First-principles data

[DFT-r2SCAN] V2Fe3Ge2 [R3m] (remark: signs depend on the cell's orientation): piezoelectric strain coefficient (d15) = 7.4 pC/N, piezoelectric strain coefficient (d22) = 8.1 pC/N, piezoelectric strain coefficient (d31) = 2.5 pC/N, piezoelectric strain coefficient (d33) = -4.7 pC/N
[DFT-r2SCAN] Ba4Hf3O10 [No. 139]: mean linear thermal expansion at 300 K = 7.3 ppm/K, mean linear thermal expansion from 300 to 1000 K = 8.2 ppm/K, fully quasi harmonic thermal expansion at 300 K = 7.7 ppm/K, mean Gruneisen parameter at 300 K = 1.36, thermal pressure at 300 K = 3.1 MPa/K, zero point swelling = 0.47 % of volume
[r²SCAN with spin–orbit coupling] AgNdPb [No. 186] (remark: The undoped crystal's own electrons and holes change the coefficient by 10 μV/K or more up to 10²⁰ per cm³ at 300 K, up to 10²⁰ at 600 K and up to 10²⁰ at 900 K, and the second set's often at heavier doping and lower temperature too. Those values, of which some even have their sign reversed, hang on the overlap, and on giving electrons and holes the same relaxation time. r2SCAN can close a real gap. In the DFT code and without spin-orbit coupling, HSE06 gives these bands no gap): undoped conductivity over relaxation time (300 K) = 44 ×10¹⁸ per Ω m s, undoped conductivity over relaxation time (600 K) = 44 ×10¹⁸ per Ω m s, undoped conductivity over relaxation time (900 K) = 47 ×10¹⁸ per Ω m s
[HSE06 with spin–orbit coupling] La3CuGeS7 [P63], electrons: Seebeck coefficient at 600 K (doping 1e+18 per cm³) = -607 μV/K, Seebeck coefficient at 600 K (doping 1e+19 per cm³) = -409 μV/K, Seebeck coefficient at 600 K (doping 1e+20 per cm³) = -216 μV/K, Seebeck coefficient at 600 K (doping 1e+21 per cm³) = -64 μV/K
[DFT-r2SCAN] titanium monosilicide [No. 63]: electron phonon coupling lambda = 0.16, three lowest branches share of lambda = 38 %, superconducting temperature = 0.00 K, superconducting temperature anisotropic = 0.00 K, Sommerfeld coefficient with phonon enhancement = 1.6 mJ/(K² mol of formula units), states of both spins at Fermi level = 0.30 per eV per atom
[DFT-r2SCAN] strontium zinc oxysulfide [No. 36]: mean longitudinal polar phonon = 45 meV
[DFT-r2SCAN] V4SiSe8 [F-43m]: rms displacement along one axis at 298 K (V) = 0.087 Å, rms displacement along one axis at 298 K (Si) = 0.079 Å, rms displacement along one axis at 298 K (Se) = 0.085 Å
[DFT-r2SCAN] Gd4Zr3O12 [P-1], at 600 K: median free path (heat carriers) = 19 nm, median speed (heat carriers) = 3.1 km/s, median lifetime (heat carriers) = 5.7 ps
[DFT-r2SCAN] Ba2In2O5 [C2/m]: mean phonon frequency (Ba) = 100 cm-1, mean phonon frequency (In) = 170 cm-1, mean phonon frequency (O) = 349 cm-1
[r²SCAN+U] MgFe2O4 [Cmcm]: volume = 9.8 Å³ per atom [experiment: MgFe2O4 (P4122): volume = 9.98 Å³/atom (diffraction)]
[DFT-r2SCAN] O2SeSm2 [No. 164], 300 K: frequency below which heat is carried (50%) = 79 cm-1, frequency below which heat is carried (90%) = 132 cm-1
[HSE06 with spin–orbit coupling] Au3S3Sb [No. 161]: undoped carriers of each sign (900 K) = 1e+15 per cm³